First-principles data

Nb6BiSb [#200] | PW91 | average volume per atom: 18.9 Å3/atom
CdZn3O4 [#6] | r²SCAN | average volume per atom: 12.8 Å3/atom
Mg6SiSn2 [#71] | GGA-PBEsol | average volume per atom: 24.0 Å3/atom
MgZnSi2O6 [#146] | SevenNet-0 (machine-learned potential) | average volume per atom: 9.2 Å3/atom
Co3Au [Pm-3m] | EAM (force field) | average volume per atom: 12.6 Å3/atom
Mn4Ru2SiGe [#115] | SevenNet-l3i5 (machine-learned potential) | average volume per atom: 12.5 Å3/atom
KLaSiCO6 [#31] | SevenNet-0 (machine-learned potential) | average volume per atom: 15.7 Å3/atom
In5GaN6 [P31m] | PET-MAD-S 1.6 (machine-learned potential) | average volume per atom: 14.8 Å3/atom
rhombohedral antimony [#166] | GGA-PBE | average volume per atom: 31.8 Å3/atom [lab value: volume 29.99 Å³/atom (78 K, diffraction)]
Pd2GeSi [#26] | RPBE | average volume per atom: 16.3 Å3/atom
MgHg3S2O2 [#156] | MACE-MPA-0 (machine-learned potential) | average volume per atom: 20.8 Å3/atom
GeSiO4 [#7] | SevenNet-0 (machine-learned potential) | average volume per atom: 16.0 Å3/atom
BaSr2Ti3O9 [#164] | GGA-PBE | average volume per atom: 12.5 Å3/atom
TaNbAsP [#44] | GGA-PBEsol | average volume per atom: 16.3 Å3/atom
CuAu-ordered Ga2AsP [#115] | GGA-PBE | average volume per atom: 22.2 Å3/atom
Ge2BiSbTe5 [#8] | GGA-PBEsol | average volume per atom: 30.7 Å3/atom
Ga2NAs [#115] | revPBE+D3(BJ) | average volume per atom: 16.6 Å3/atom
In2AlGaO6 [R3] | PBE+D3(BJ) | average volume per atom: 11.1 Å3/atom
Mo3Se5S [#8] | GFN1-xTB (tight binding) (remark: doubtful: it relaxed to a cell whose proportions differ from the given one's by over 8%) | average volume per atom: 19.7 Å3/atom
3R-MoSSe [R3m] | MACE-MPA-0+D3(BJ) (machine-learned potential) | average volume per atom: 18.6 Å3/atom
fct CoPt | MEAM (force field) | average volume per atom: 13.5 Å3/atom [lab value: volume 13.34 Å³/atom (diffraction)]
Sc2AlN3 [#12] | GGA-PBE | average volume per atom: 10.6 Å3/atom
vacancy-ordered double perovskite rubidium hexachloroplatinate [#225] | r²SCAN | average volume per atom: 27.7 Å3/atom [lab value: volume 26.81 Å³/atom (diffraction)]
PdIr3Co12 [P-6m2] | GGA-PBEsol | average volume per atom: 11.6 Å3/atom